First-principles data

Task: estimate the r2SCAN+U result for FeScO₃ (R3m).
Answer: max. atomic moment 3.80 μ_B, μ_0M 0.00 T and energy by which FM order is favored over the best competing order -210 meV per magnetic atom
Measurements on FeScO3 (R3c) find an ordered moment of 3.71 μB (for Fe, roughly, at 5 K).

Q: What does r2SCAN+rVV10 give for LuFeI (P-3m1) (remark: the magnetic order is undecided)?
A: The max. atomic moment is 1.71 μ_B, the μ_0M is 0.18 T, the magnitude of the spin polarisation P at the Fermi energy is 57 % and the energy by which FM order is favored over the best competing order is 0.0 meV per magnetic atom.

Task: estimate the r2SCAN+U result for Pb₂MnNbO₆ (Cm).
Answer: max. atomic moment 3.29 μ_B, μ_0M 0.00 T and energy by which FM order is favored over the best competing order -7 meV per magnetic atom

Task: estimate the r2SCAN+U result for Mn₂FeO₆ (Pc).
Answer: max. atomic moment 3.35 μ_B, μ_0M 0.55 T and energy by which FM order is favored over the best competing order -8.1 meV per magnetic atom

Q: What does r2SCAN+U give for Mg3NiFe2O8 (R-3m)?
A: The max. atomic moment is 3.70 μ_B, the μ_0M is 0.00 T and the energy by which FM order is favored over the best competing order is -18 meV per magnetic atom.

Q: What does r2SCAN+U give for K₂LiCrF₆ (Fm3̄m)?
A: The max. atomic moment is 2.40 μ_B, the μ_0M is 0.00 T and the energy by which FM order is favored over the best competing order is 0.0 meV per magnetic atom.

Q: What does r2SCAN+U give for Zn₂FeCr₃O₈ (R3̄m)?
A: The max. atomic moment is 3.99 μ_B, the μ_0M is 0.00 T and the energy by which FM order is favored over the best competing order is -34 meV per magnetic atom.

Task: estimate the DFT-HSE06 result for Ca₂CoFeO₆ (P1̄).
Answer: max. atomic moment 2.92 μ_B, μ_0M 0.78 T and energy by which FM order is favored over the best competing order 29 meV per magnetic atom

Q: What does DFT-r2SCAN give for Y₂Mn₅Co₁₂ (R3̄m)?
A: The max. atomic moment is 3.53 μ_B, the μ_0M is 1.64 T, the magnitude of the spin polarisation P at the Fermi energy is 31 % and the energy by which FM order is favored over the best competing order is 34 meV per magnetic atom.

Task: estimate the r2SCAN+rVV10 result for TiFeAs (P4/nmm).
Answer: max. atomic moment 2.61 μ_B, μ_0M 0.00 T, magnitude of the spin polarisation P at the Fermi energy 0.0 % and energy by which FM order is favored over the best competing order -34 meV per magnetic atom

Q: What does r2SCAN+U give for NaMo₂F₆ (Cmme)?
A: The max. atomic moment is 2.12 μ_B, the μ_0M is 0.02 T and the magnitude of the spin polarisation P at the Fermi energy is 13 %.

Task: estimate the DFT-r2SCAN result for Cr2AlB2 (Cmmm).
Answer: max. atomic moment 0.76 μ_B, μ_0M 0.00 T, magnitude of the spin polarisation P at the Fermi energy 0.0 % and energy by which FM order is favored over the best competing order -5 meV per magnetic atom